{"compound": "LaAu4Sn12", "space_group": "Im-3", "method": "r2SCAN", "volume [Å³ per atom]": 26.1}
{"compound": "BeZnSe₂", "space_group": "I-42d, No. 122", "method": "r2SCAN", "volume [Å³ per atom]": 19.8}
{"compound": "In₂TeSe", "space_group": "R3m, No. 160", "method": "r²SCAN+rVV10", "volume [Å³ per atom]": 32.6}
{"compound": "Ag₂GeS₃", "space_group": "Cmc2₁, No. 36", "method": "r2SCAN", "volume [Å³ per atom]": 22.4, "measured": "volume = 22.06 Å³/atom (diffraction)"}